Co-Ni-Al compound CoNiAl$_2$ (Cmcm), ε$_{biax}$ = +1% in the (001) plane; EAM (force field); V/N 13.4 Å³/atom
CdSe (cadmium selenide) (Cmcm); LDA; V/N 23.7 Å³/atom; vs experiment: CdSe (P63mc): volume 28.05 Å³/atom (diffraction)
TaMo (R-3m); MACE-MPA-0 (machine-learned potential); V/N 17.1 Å³/atom
zinc-blende gallium arsenide, uniaxial strain ∥ [110]: +1.6%; LDA; V/N 22.4 Å³/atom; vs experiment: unstrained GaAs (F-43m): volume 22.59 Å³/atom (diffraction)
Ti-W-Ru-Al compound TiWRuAl$_2$ (I4mm); PBEsol; V/N 14.6 Å³/atom
YbMg2Sb2 (P-3m1), -1.5% biaxial strain in the (0001) plane; PBEsol; V/N 26.9 Å³/atom; vs experiment: unstrained YbMg2Sb2 (P-3m1): volume 28.24 Å³/atom (diffraction)
ordered AlTe$_{0.5}$Se$_{0.5}$ (R3m); PBE+D3(BJ); V/N 27.4 Å³/atom
fluorite CdF2 (Fm-3m); RPBE; V/N 14.2 Å³/atom; vs experiment: volume 13.03 Å³/atom (diffraction)